{"compound": "Ta10Ge3Si3", "space_group": "Fmm2", "method": "WC", "computed bandgap [eV]": 0.00}
{"compound": "AlTaO₄", "space_group": "C2/m", "system": "-2% biaxial strain parallel to (001)", "method": "HSE06@PBE", "computed bandgap [eV]": 6.04}
{"compound": "Pb₃CdS₂Te₂", "space_group": "P4/mmm", "method": "WC", "computed bandgap [eV]": 0.00}
{"compound": "ordered Al₀.₇₅In₀.₂₅P", "space_group": "P4̄3m", "method": "HSE06", "computed bandgap [eV]": 2.45}
{"compound": "Cs₂Sn₂Cl₃Br₃", "space_group": "P4mm", "system": "+1.6% biaxial strain parallel to (110)", "method": "r2SCAN", "computed bandgap [eV]": 1.12, "expt.": "unstrained CsSnCl1.5Br1.5 (alloy, Pm-3m): band gap = 2.26 eV (diffuse reflectance)"}
{"compound": "CuPt-ordered InP₀.₅As₀.₅", "method": "HSE06", "computed bandgap [eV]": 0.91}
{"compound": "ordered HgTe₀.₂₅Se₀.₇₅", "space_group": "P4̄3m", "system": "+3% biaxial strain parallel to (001), zero out-of-plane strain", "method": "RPBE+D3", "computed bandgap [eV]": 0.00}
{"compound": "ordered Sc₀.₆In₀.₄N", "space_group": "I4/mmm", "method": "PBEsol", "computed bandgap [eV]": 0.21}
{"compound": "LiBiO₃", "space_group": "R3̄c", "method": "HSE06@PBE", "computed bandgap [eV]": 1.71, "expt.": "LiBiO3 (Pccn): optical gap = 1.63 eV (diffuse reflectance)"}
{"compound": "cubic EuTiO₃", "system": "+1% uniaxial deformation along [110]", "method": "PBE", "computed bandgap [eV]": 0.00}
{"compound": "Ga4Al2P3Sb3", "space_group": "P-4m2", "system": "+2.4% uniaxial strain along [110]", "method": "HSE06@PBE", "computed bandgap [eV]": 0.77}
{"compound": "NaNO₃", "space_group": "R32", "system": "strained +4.5% in shear between [11̄00] and [0001]", "method": "PBEsol", "computed bandgap [eV]": 2.83}
{"compound": "Li₂TaNbO₆", "space_group": "P4/m", "system": "at p = 3 GPa", "method": "HSE06@PBE", "computed bandgap [eV]": 3.90}
{"compound": "Ni₃Fe", "space_group": "R3̄m", "method": "LDA", "computed bandgap [eV]": 0.00}
{"compound": "TiV2NbO8", "space_group": "Cmm2", "system": "-2% uniaxial strain along [001]", "method": "AM05", "computed bandgap [eV]": 0.00}
{"compound": "Mg2SSe", "space_group": "Pmn21", "method": "revPBE", "computed bandgap [eV]": 2.64}